DFT results

LaAu3Ga7 (space group R-3c) by r²SCAN -> states at Fermi level with spin-orbit coupling 0.20 per eV per atom
Mg4P6N12S (space group I-43m) by r²SCAN -> volume 12.4 Å³/atom; vs experimental value: volume 12.37 Å³/atom (diffraction)
HfTa2Sn (space group P2_1/m) by r²SCAN -> interband ε2 (3 eV) 14, interband ε2 (5 eV) 13
Sc4SnTe3 (space group I4/mmm) by r2SCAN+rVV10 -> nearest neighbours (Sc–Sn) 2.84 Å, nearest neighbours (Sc–Te) 2.93 Å
Sc3ZnN (space group Cmmm) by r²SCAN (remark: metallic, and in good metals electrons carry most of the heat) -> bulk over shear modulus 1.42, longitudinal sound speed 6.83 km/s, transverse sound speed 4.11 km/s, mean sound speed 4.55 km/s, Debye temperature 526 K, minimum lattice thermal conductivity 1.3 W/(m K)
Ti5CoZn4 (space group P4/mmm) by r²SCAN -> nearest neighbours (Ti–Co) 2.57 Å, nearest neighbours (Ti–Zn) 2.72 Å
SrHfS3 (space group R3c) by HSE -> calculated least direct gap 2.30 eV, calculated band gap with spin-orbit coupling 2.20 eV, calculated least direct gap with spin-orbit coupling 2.20 eV
ferroelectric LiTaO3 (space group R3c) by r²SCAN -> mean electron mass 1.40 m_e
Pd6As (space group P4/mmm) by r²SCAN -> reflectance (450 nm) 54 %, reflectance (550 nm) 56 %, reflectance (633 nm) 60 %, reflectance (650 nm) 60 %
Ag3Au7Al2 (space group P-1) by r²SCAN -> mean Bader basin volume (Ag) 17.6 Å³, mean Bader basin volume (Au) 21.8 Å³, mean Bader basin volume (Al) 6.9 Å³
Ti2Ru5GeB2 (space group P4/mbm), 99Ru Mössbauer spectrum by r²SCAN -> mean isomer shift against Ru metal -0.24 mm/s
Cs2VCl6 (space group I4/mmm) by r2SCAN+U+rVV10 -> calculated least direct gap 1.01 eV
cadmium orthotellurate (space group R-3) by r2SCAN shifted to the HSE06 gap -> refractive index at long wavelengths 1.96, electronic permittivity 3.85, refractive index at 589 nm 2.02, birefringence at long wavelengths 0.008, birefringence at 589 nm 0.006, onset of direct absorption at 1 per μm 3.35 eV
BaAlNpO6 (space group P312) by r²SCAN -> volume 15.4 Å³/atom
TiVGeC (space group P63mc) by r²SCAN -> plasma frequency 4.43 eV, rms Fermi velocity 4.66 ×10⁵ m/s, resistivity times mean free path 12.7 ×10⁻¹⁶ Ω m², lowest plasma frequency 3.96 eV, highest plasma frequency 4.64 eV, resistivity times mean free path along best axis 11.5 ×10⁻¹⁶ Ω m²
YZn2Ge (space group P4/mmm) by r²SCAN -> energy of formation -0.42 eV/atom